Q: What does DFT-LDA give for FeAl4 (I4/m)?
A: The mean density of states in a window of roughly ±0.2 eV centred on EF is 0.509 states/eV per atom.

Task: estimate the PET-OMat-S (machine-learned potential) result for β-Cu2As2O7 (uniaxial strain ε = -0.8% along [001]).
Answer: volume per atom 13.2 A^3/atom
In experiments on unstrained Cu2As2O7 (C2/c), the volume is 12.40 Å³/atom (293 K, diffraction).

Q: What does PET-OMat-S (machine-learned potential) give for Co5Al6 (Immm)?
A: The modulus of rigidity (Hill average) is 97.54 GPa, the VRH Young's modulus is 242.2 GPa, the Poisson's ratio (Voigt–Reuss–Hill average) is 0.242, the longitudinal wave velocity of the polycrystalline aggregate is 7.192 km s⁻¹, the transverse acoustic velocity vT in polycrystalline form is 4.198 km s⁻¹ and the θD from elastic constants is 598.0 K.

Q: What does rSCAN give for MoTiS2Te2 (P-6m2)?
A: The calculated electronic band gap is 0.00 eV.

Task: estimate the DFT (PBEsol) result for rocksaline MgWN2.
Answer: θD from elastic constants 696.8 K

Task: estimate the SCAN result for RhCu6 (R-3m).
Answer: mean density of states in a window of roughly ±0.2 eV centred on EF 0.352 states/eV per atom

Q: What does HSE06 hybrid DFT give for Ti8Pb (I4/mmm) (remark: doubtful: the average over energy may be far from the value at the Fermi level itself, and can even change the other way)?
A: The mean density of states in a window of roughly ±0.2 eV centred on EF is 0.683 states/eV per atom.

Q: What does MACE-MPA-0 (machine-learned potential) give for SrAu2GaAl (I-4m2)?
A: The enthalpy of formation is -0.61 eV/atom.

Q: What does vdW-DF-cx give for BaSb (C2/m)?
A: The volume per atom is 38.8 A^3/atom.

Task: estimate the SOGGA result for Hf5Ga2N3 (R-3m).
Answer: mean density of states in a window of roughly ±0.2 eV centred on EF 0.320 states/eV per atom

Q: What does r2SCAN+rVV10 give for Y3Sc3AsS5 (Cm)?
A: The enthalpy of formation is -2.20 eV/atom.

Q: What does HSE06 hybrid DFT give for CsZnCdBO3Cl2 (R3) (P = 1.5 GPa)?
A: The calculated minimum direct band gap is 5.439 eV.

Q: What does HSE06 hybrid DFT give for Pb2ZnWO6 (Fm-3m) (remark: doubtful: it includes the strain energy of another functional's geometry)?
A: The enthalpy of formation is -1.59 eV/atom.

Task: estimate the DFT (PBEsol) result for spinel ZnTi2O4 (+2% biaxial strain parallel to (111)).
Answer: mean density of states in a window of roughly ±0.4 eV centred on EF 0.569 states/eV per atom, strain energy 5.756 meV/atom and mean in-plane stress σ∥ (positive = tensile) 4.642 GPa

Q: What does MACE-MPA-0 (machine-learned potential) give for Ru3Rh2Co2 (R-3m)?
A: The c44 is 121.7 GPa, the Poisson's ratio (Voigt–Reuss–Hill average) is 0.264, the longitudinal wave velocity of the polycrystalline aggregate is 6.338 km s⁻¹, the transverse acoustic velocity vT in polycrystalline form is 3.590 km s⁻¹ and the θD from elastic constants is 501.2 K.

Q: What does DFT (PBEsol) give for Cd2TeSO8 (P-4m2) (at 0.5 GPa) (remark: doubtful: the cell may not be fully relaxed)?
A: The lattice parameter along the a axis is 6.280 angstrom, the lattice parameter c is 8.104 angstrom, the mass per unit volume is 2.662 g/cc, the nearest-neighbor distance averaged over all atoms is 1.720 angstrom, the shortest center-to-vertex distance in the Cd coordination polyhedron is 2.105 angstrom and the distance from Cd to its farthest first-shell neighbor is 2.123 angstrom.

Task: estimate the MACE-MPA-0 (machine-learned potential) result for YS2 (P4_2/mnm).
Answer: volume per atom 27.8 A^3/atom

Task: estimate the HSE06 hybrid DFT result for SiSn (Cm).
Answer: calculated electronic band gap 0.00 eV

Q: What does PET-MAD-S 1.6 (machine-learned potential) give for Mg6Si2NF (Fm-3m) (-1.6% biaxial strain in the (111) plane)?
A: The strain energy is 4.060 meV/atom and the mean in-plane stress σ∥ (positive = tensile) is -2.748 GPa.

Q: What does r2SCAN+D3(BJ) give for In4Te2SeS (R3m) (+2.25% biaxial strain in the (0001) plane)?
A: The strain energy is 6.781 meV/atom and the mean in-plane stress σ∥ (positive = tensile) is 1.468 GPa.

Task: estimate the SOGGA result for Ti3Cu4 (I4/mmm).
Answer: net magnetic moment μ 0.05 μB/atom

Task: estimate the r2SCAN meta-GGA result for Cd8Al (I4/mmm) (remark: without LO-TO splitting).
Answer: ω_max(Γ) 153 cm^-1

Task: estimate the DFT (PBEsol) result for NaCuSe (Cmme) (+1% biaxial strain parallel to (001)).
Answer: distance from Cu to its farthest first-shell neighbor 2.252 angstrom and ε⊥ (normal to the (001) plane) -2.147 %

Task: estimate the vdW-DF-cx result for Y2Ni4AlSi3 (P-4m2).
Answer: mean density of states in a window of roughly ±0.2 eV centred on EF 0.554 states/eV per atom